PET-OMat-S+D3(BJ) (machine-learned potential) run on rocksalt sodium fluoride, ε_biax = +1.5% in the (111) plane finished: V/N = 13 Å³ per atom [measured: unstrained NaF (Fm-3m): volume = 12.49 Å³/atom (341 K, diffraction)]
HSE run on Mg4BeCdTe6 in Cm finished: calculated band-gap energy = 3.0 eV
HSE run on Al2Ga2AsN3 in P3m1 (remark: doubtful: it includes the strain energy of another functional's geometry) finished: E_f = -0.7 eV atom⁻¹
HSE run on Bi2Pd in I4/mmm finished: N(E) within ~0.2 eV of E_F = 0.352 states/eV per atom, Fermi-surface average of v_F = 10.33 10⁵ m/s
r²SCAN run on ordered Cd0.75Hg0.25S0.25Te0.75 in R3m finished: V/N = 33 Å³ per atom
GGA-PBEsol run on CuNaC2 in P4/mmm, +1% axial strain in the [100] direction finished: V/N = 17 Å³ per atom
MS2 run on Mg3STe2 in Imm2 (remark: doubtful: it includes the strain energy of another functional's geometry) finished: E_f = -1.1 eV atom⁻¹
DFT-LDA run on LuYB2 in P-1 (remark: doubtful: it includes the strain energy of another functional's geometry) finished: E_f = -0.4 eV atom⁻¹
optPBE-vdW run on WTiS2Te2 in P-6m2, +2% axial strain in the [11-20] direction finished: largest local magnetic moment (spin contribution) = 0.111 μB, strain-induced change in total energy = 3.366 meV per atom, applied uniaxial stress (σ > 0 for tension) = 2.280 GPa
GGA-PBEsol run on Ga3C in R-3m finished: frequency of the lowest Γ-point optical mode (negative values denote imaginary frequencies) = 32.12 1/cm
MACE-MPA-0 (machine-learned potential) run on La2Ge2S3OCl2 in Pm finished: V/N = 31 Å³ per atom
r²SCAN run on ordered Ba2Sn0.5Ge0.5Se0.5S3.5 in P1 finished: ω_max(Γ) of the simulation cell = 386.9 1/cm, energy of mixing ΔE_mix (reference states: Ba4Sn2SeS7 and Ba4Ge2SeS7, both in space group P1) = 6.731 meV per atom
r²SCAN+D3(BJ) run on V3Se2 in I4/mmm, lattice parameters set to V3Te2 values finished: N(E) within ~0.2 eV of E_F = 0.702 states/eV per atom
GGA-PBEsol run on InHf8 in I4/mmm finished: compression modulus = 109 GPa
r²SCAN+rVV10 run on Bi3GaSeTe5 in Pm finished: frequency of the lowest Γ-point optical mode (negative values denote imaginary frequencies) = -37.96 1/cm
HSE run on Hg2Zn3S2Se3 in R3m finished: V/N = 24 Å³ per atom
PET-OMAD-S (machine-learned potential) run on BaCuZn2 in R-3m finished: V/N = 23 Å³ per atom
r²SCAN run on PtSnZr2S8 in P3m1 (remark: doubtful: it includes the strain energy of another functional's geometry) finished: E_f = -1.1 eV atom⁻¹
r²SCAN run on AlBNAs in R3m, -3% biaxial strain parallel to (11-20), zero out-of-plane strain finished: strain-induced change in total energy = 31.19 meV per atom, direction-averaged in-plane stress σ_ip (positive for tension) = -14.11 GPa
HSE run on ZnSrGeS4 in I-4 finished: E_f = -1.1 eV atom⁻¹
GGA-PBEsol run on Sn2Au2LaBa in P-3m1 finished: calculated band-gap energy = 0.0 eV
GGA-PBEsol run on NiCo2Ti in P4/mmm finished: compression modulus = 217 GPa
GGA-PBEsol run on Pt3Fe in I4/mmm finished: N(E) within ~0.2 eV of E_F = 1.089 states/eV per atom, Fermi-surface average of v_F = 2.802 10⁵ m/s, spin polarization near E_F = -6.34 %, largest local magnetic moment (spin contribution) = 3.141 μB [measured: Pt3Fe (Pm-3m): ordered moment = 3.3 μB (for Fe, in the phase with alternating ferromagnetic (110) sheets, on a bulk sample)]
mBEEF run on Cu3AsSe4 in P-43m, at 0.5 GPa finished: V/N = 21 Å³ per atom